DFT results

| crystal | symmetry | system | functional | remark | result | observed |
|---|---|---|---|---|---|---|
| GaAl₂P₃ | Imm2 | 4 GPa | HSE | - | computed smallest direct gap 2.564 eV | - |
| NaSnAs | P6₃mc | - | r²SCAN+rVV10 | - | computed smallest direct gap 0.877 eV | smallest direct gap = 0.76 eV (powder, diffuse reflectance) |
| zirconium disulphide | P6₃mc | uniaxial strain ε = +1% along [11-20] | rVV10 | - | computed smallest direct gap 1.367 eV | - |
| YSc₃C₂S₂ | P3m1 | - | HSE | doubtful | computed smallest direct gap 1.160 eV | - |
| dehydroxylated pyrophyllite (Al₂Si₄O₁₁) | - | +0.75% equibiaxial strain in (001) | TM | - | computed smallest direct gap 4.214 eV | - |
| Sr₂Se₃ | I4₁md | - | HISS+SOC | - | computed smallest direct gap 1.673 eV; hole mass (harmonic mean over directions) 0.836 m_e | - |
| Mg₄ZnSe₅ | R3m | - | GGA-PBEsol | - | computed smallest direct gap 1.876 eV | - |
| CuInSTe | I212121 | - | TPSSh | - | computed smallest direct gap 0.539 eV | - |
| Cs₂LiTlCl₆ | Fm-3m | +0.5% equibiaxial strain in (001) | HISS | - | computed smallest direct gap 3.410 eV | - |
| digold sulfide | Pn-3m | 4 GPa | HSE | - | computed smallest direct gap 2.754 eV | - |
| B₄PAs₂Sb | Pmm2 | - | MS1 | - | computed smallest direct gap 1.095 eV | - |
| BeCdSe₂ | Cm | -0.75% equibiaxial strain in (010) | mBEEF | - | computed smallest direct gap 2.313 eV | - |
| cadmium gallium oxide | P-42m | -1.2% equibiaxial strain in (001) | HSE | - | computed smallest direct gap 3.163 eV | unstrained CdGa2O4 (Fd-3m): band gap = 3.5 eV (powder, diffuse reflectance) |
| NaLiSnF₆ | P312 | - | DD-r²SCANH | - | computed smallest direct gap 11.80 eV | - |
| Ag₂ZnSiS₄ | I-42m | - | HSE | - | computed smallest direct gap 2.512 eV | Ag2ZnSiS4 (Pc): optical gap = 3.28 eV (at an unstated temperature, by diffuse reflectance spectroscopy) |
| In₃AlPAs₃ | R3m | +3% axial strain along [1-100] at fixed cross-section | HSE | - | computed smallest direct gap 0.805 eV; energy relative to the unstrained cell 8.303 meV/atom; uniaxial stress, positive in tension 3.301 GPa | - |